First-principles data

DFT-HSE06 run on HfZnNiAl (F-43m) finished: calculated energy band gap = 0.00 eV
DFT-r2SCAN run on monoclinic Ca₄Si₂Se₇S (Pm) finished: formation energy = -1.56 eV/atom
DFT-PBEsol run on monoclinic ZnMgLi₂K₂Te₄ (Cm) (remark: doubtful) finished: mean high-frequency relative permittivity = 5.546, static refractive index n(0) averaged over directions = 2.355
DFT-PBEsol run on rhombohedral cadmium oxide CdO (R3m), uniaxial strain ε = -2% along [0001] finished: volume per atom = 16.0 Å³/atom [expt.: unstrained CdO (Fm-3m): volume = 12.95 Å³/atom (diffraction)]
SOGGA run on rhombohedral calcium zinc vanadium oxide Ca₃ZnV₂O₈ (R-3m) finished: density of states N(E) averaged over approximately EF ± 0.4 eV = 0.412 states/eV per atom, spin polarization near EF = 75.89 %, largest single-site spin moment (m_max) = 0.862 Bohr magnetons
DFT-HSE06 run on TiO₂-II, -1.5% equibiaxial strain in (001) finished: calculated smallest valence-to-conduction band gap at the same k-point = 4.176 eV [expt.: unstrained TiO2 (anatase, I41/amd): smallest direct gap = 3.5 eV]
DFT-r2SCAN run on orthorhombic nickel boride NiB (Pnma) finished: λep = 0.317, conduction-electron mean free path at 300 K = 7.346 nm
PBE0 run on K2NiF4-type Ca2SiO4 (I4/mmm), +2% biaxial strain in the (100) plane, other dimensions held finished: frequency of the lowest Γ-point optical mode (negative values denote imaginary frequencies) = 181.0 cm⁻¹
optB86b-vdW run on monoclinic BiAg₅Ba₂Se₂S₄ (C2/m) (remark: doubtful: it includes the strain energy of another functional's geometry) finished: mixing enthalpy with respect to C2/m Ba₂Ag₅BiS₆ and C2/m Ba₂Ag₅BiSe₆ = 3.83 meV atom⁻¹
GLLB-SC run on vacancy-ordered double perovskite Cs₂TeCl₆ finished: calculated smallest valence-to-conduction band gap at the same k-point = 4.494 eV
DFT-HSE06 run on tetragonal intermetallic AgGaSn₂ (P4/mmm) finished: calculated energy band gap = 0.00 eV
DFT-r2SCAN run on rhombohedral Sn₅SSe₃Te (R3m) finished: crystal density = 5.823 g/cc, average nearest-neighbor distance ⟨dNN⟩ = 2.894 Å, unit-cell parameter a = 4.261 Å, unit-cell parameter c = 53.87 Å, ⟨d⟩ from the Sn site to its 6 NNs = 3.055 Å
DFT-PBEsol run on tetragonal magnesium mercury sulfide MgHg₃S₄ (I-42m) finished: electron effective mass = 0.06 m0
GAM run on triclinic aluminum gallium selenide AlGaSe₄ (P1) finished: calculated energy band gap = 0.82 eV
DFT-PBEsol run on R-Nb₂O₅ finished: calculated energy band gap = 2.18 eV [expt.: Nb2O5 (phase not stated): band gap = 3.4 eV (n-type)]
r2SCAN-L run on tetragonal intermetallic MgZnGaAl₂ (I4mm) finished: density of states N(E) averaged over approximately EF ± 0.2 eV = 0.226 states/eV per atom
HSE06+D3(BJ) run on TiSnPtTe6 (P3m1) finished: density of states N(E) averaged over approximately EF ± 0.2 eV = 0.293 states/eV per atom, G_VRH = 22.44 GPa, modulus of elasticity (Hill average) = 59.05 GPa, elastic stiffness c11 = 109.5 GPa, elastic stiffness c12 = 43.77 GPa, elastic stiffness c13 = 31.85 GPa
DFT-PBEsol run on tetragonal intermetallic RhPdZnAl (P4mm), +3% axial strain along [110] at fixed cross-section finished: calculated energy band gap = 0.00 eV
DFT-r2SCAN run on tetragonal GaBP₂ (P-4m2), uniaxial strain ε = -0.8% along [100] finished: strain energy per atom = 0.729 meV atom⁻¹, uniaxial stress (tension positive) = -1.829 GPa
MACE-MPA-0 (machine-learned potential) run on trigonal barium silver cadmium arsenide Ba₃Ag₂Cd₂As₄ (P-3m1) finished: formation energy = -0.73 eV/atom
DFT-r2SCAN run on CsRb2At3 (P-3m1) (remark: without LO-TO splitting) finished: highest optical phonon frequency at Γ = 81 cm⁻¹
r2SCAN+rVV10 run on NiSe6Br2 (P-1) finished: frequency of the lowest Γ-point optical mode (negative values denote imaginary frequencies) = 53.38 cm⁻¹
MACE-MPA-0 (machine-learned potential) run on tetragonal intermetallic Nb₅Mo₃ (P4/mmm) finished: frequency of the lowest Γ-point optical mode (negative values denote imaginary frequencies) = 47.86 cm⁻¹
DFT-PBEsol run on orthorhombic intermetallic TaRhPt (Imm2) finished: resistivity ρ at 300 K = 18.4 μΩ cm
MS2 run on tetragonal intermetallic ScRhAu₂ (P4/mmm), uniaxial strain ε = -1.5% along [110] finished: volume per atom = 16.2 Å³/atom
DFT-PBEsol run on orthorhombic magnesium cadmium oxide MgCdO₂ (Pmmn) finished: G_VRH = 71.23 GPa, modulus of elasticity (Hill average) = 184.3 GPa, structural energy difference relative to the R-3m form = 10.03 meV atom⁻¹, ν_VRH = 0.294, longitudinal wave speed cL in a polycrystal = 6.254 km/s
PET-OMAD-S (machine-learned potential) run on orthorhombic TeO₂ (Fdd2), external pressure of 15 GPa (remark: doubtful: it relaxed to a cell whose proportions differ from the given one's by over 8%) finished: volume per atom = 12.3 Å³/atom [expt.: TeO2 (P41212) at ambient pressure: volume = 14.70 Å³/atom (diffraction)]
DFT (LDA) run on monoclinic Ti₂WS₂Se₄ (Cm) finished: density of states N(E) averaged over approximately EF ± 0.2 eV = 0.534 states/eV per atom
DFT-PBEsol run on orthorhombic intermetallic Ba₃Sr (Pmm2) finished: volume per atom = 56.4 Å³/atom
GW (G0W0@r2SCAN) run on tetragonal scheelite VBiO₄ (I4₁/a) finished: calculated energy band gap = 3.45 eV
DFT-HSE06 run on monoclinic K₂IBr₃ (C2/m) finished: formation energy = -1.35 eV/atom
PET-OMAD-S (machine-learned potential) run on tetragonal indium aluminum phosphide In₂Al₃P₅ (I-4m2) finished: frequency of the lowest Γ-point optical mode (negative values denote imaginary frequencies) = 54.63 cm⁻¹, direction-averaged lattice contribution to the thermal conductivity at 300 K = 25.52 W/m·K, in-plane (⊥ c) lattice thermal conductivity at 300 K = 30.69 W/m·K, direction-averaged lattice contribution to the thermal conductivity at 300 K with every element isotopically pure = 25.57 W/m·K